First-principles data

GGA-PBE run on Si2CGe (#31) (remark: doubtful: it includes the strain energy of another functional's geometry) finished: formation enthalpy = 0.19 eV per atom
GGA-PBE run on LaAlO3 (Imma), neutral H interstitial, 40-atom cell finished: maximum atomic displacement in the host lattice = 0.402 Å
GGA-PBEsol run on W, (110) surface slab, ~11 Å thick finished: electronic density of states near the Fermi level (within about 0.2 eV) = 0.688 states/eV per atom
GGA-PBE run on MgHgZn2S4 (#156), Sb incorporated on the S sublattice (next to 3 Hg and 1 Zn), substitution level 1/16 finished: substitution energy E_sub = 1.80 eV
GGA-PBE run on Hf3Ge2 (#127), (100) slab, film 10.8 angstroms in thickness finished: E_surf = 2.11 J m⁻²
GGA-PBEsol run on TiGeSi, (010) surface slab, ca. 9 Å thick, in the ordered crystal's own setting, outermost Ge sites occupied by V finished: mean distance to the closest neighbouring atom = 2.534 Å, distance between the outermost atomic planes = 6.884 Å, distance from a substituted site to the nearest host atom in the film = 2.414 Å
DFT-LDA run on CaMoS2Cl (#119), (100) slab, film 3.8 angstroms in thickness finished: electronic density of states near the Fermi level (within about 0.2 eV) = 0.880 states/eV per atom
PBE+D3(BJ) run on PdTa2S4Te2 (#8) finished: electronic density of states near the Fermi level (within about 0.4 eV) = 0.259 states/eV per atom
GGA-PBEsol run on Co3NiSi8 (Cmmm), Ge substituting for Si (next to 2 Co and 2 Ni), 6.25% Ge finished: lattice parameter a = 7.551 Å, b-axis lattice constant = 10.68 Å, unit-cell parameter c = 3.774 Å, average of the 4 shortest interatomic distances from the doping site = 2.343 Å, atomic volume change ΔΩ/Ω0 = 0.958 %
GGA-PBE run on B19 MoIr, (110) slab, film 7.1 angstroms in thickness finished: E_surf = 3.11 J m⁻²
HSE06 hybrid DFT run on In4AlP5 (#8), neutral P monovacancy (site 2 of 5), periodic cell with 30 atoms finished: calculated widest DOS gap near the Fermi level EF = 0.478 eV, calculated ε(lowest unoccupied) − ε(highest occupied) = 0.000 eV; vs experimental value: Al0.2In0.8P (P63mc): band gap = 1.8 eV (nanostructure, 300 K, broad cathodoluminescence peak assigned to the shell)
r²SCAN+rVV10 run on 2H-WS2, neutral O interstitial, W-rich chemical potentials, 24 atoms per supercell, biaxial ε∥ = +2% in (0001) (remark: doubtful: it includes the strain energy of another functional's geometry) finished: ΔEf = 0.09 eV
AM05 run on SnGe15 (#156), neutral interstitial Sn, 48-atom supercell, Sn-rich conditions (remark: doubtful: it includes the strain energy of another functional's geometry) finished: ΔEf = 2.28 eV
MACE-MPA-0 (machine-learned potential) run on Mg4SnSiO8 (#216) finished: VRH shear modulus G = 80.67 GPa, Young's modulus E in the Hill approximation = 206.8 GPa, highest zone-center phonon frequency of the computed cell = 755.0 cm^-1, mixing energy relative to Mg2SnO4 and Mg2SiO4 in the Fd-3m structure = 21.63 meV/atom, Poisson's ratio from the Hill-averaged bulk and shear moduli = 0.282, vL (polycrystal) = 8.062 km s⁻¹
GFN1-xTB (tight binding) run on SiC7 (#215) finished: VRH shear modulus G = 282.6 GPa, Young's modulus E in the Hill approximation = 683.9 GPa, ΔH_mix from the Fd-3m end members C and Si = 593.9 meV/atom, Poisson's ratio from the Hill-averaged bulk and shear moduli = 0.210, estimated Vickers hardness (empirical correlation) = 42.67 GPa, vL (polycrystal) = 15.17 km s⁻¹
GGA-PBE run on rock-salt KF, (001) slab, film 5.4 angstroms in thickness finished: E_vac − E_CBM = 0.90 eV